Formula  Space group  expt.  Method  Mean atomic volume [Å³ per atom]
Na7Lu8PdS16  Cm  -  r²SCAN  21.6
ThNi2B2C  I4/mmm  -  r²SCAN  11.4
Os3IrB4  Pmm2  -  r²SCAN  10.4
Pa3Sb4  I-43d  -  GGA-PBE  27.5
ScPd2Tl  Fm-3m  -  r2SCAN+rVV10  17.6
BaLa2C6  Fmmm  -  r2SCAN+rVV10  19.1
Ni3OsP2  P-4m2  -  r²SCAN  12.4
PbGeF6  R-3  -  r²SCAN  12.6
KHgF3  R3m  KHgF3 (Cmmm): volume = 17.15 Å³/atom (diffraction)  r²SCAN  19.4
La4NiC  Cmcm  -  r²SCAN  27.8
BPSe2S2  C2  -  r2SCAN+rVV10  20.6
BeNiF6  P-1  -  r2SCAN+rVV10  10.3
PbTi(BO3)2  R-3  -  r2SCAN+rVV10  11.3
CdI  C2/m  -  r2SCAN+rVV10  35.0
CuZnS2  P-4m2  -  r²SCAN  18.4
HgGeO3  R-3  -  r2SCAN+rVV10  11.8
dimolybdenum trisulfide (Mo2S3)  P2_1/m  volume = 16.48 Å³/atom (diffraction)  r²SCAN  16.7
cesium hexabromotungstate(IV) (Cs2WBr6)  Fm-3m  volume = 34.34 Å³/atom (diffraction)  vdW-DF-cx  33.0
LaGeBr  R-3m  -  r2SCAN+rVV10  29.2
TlSbO2  Cc  -  r²SCAN  21.0
Mg2Ni5CuB  I4mm  -  r²SCAN  11.3
V3Pt  P4/mmm  V3Pt (Pm-3n): volume = 13.89 Å³/atom (diffraction)  GGA-PBE  13.9
NdMg2Ni  Cmcm  -  r²SCAN  21.6
Ni2Cu5Zn4  C2/m  -  r²SCAN  11.9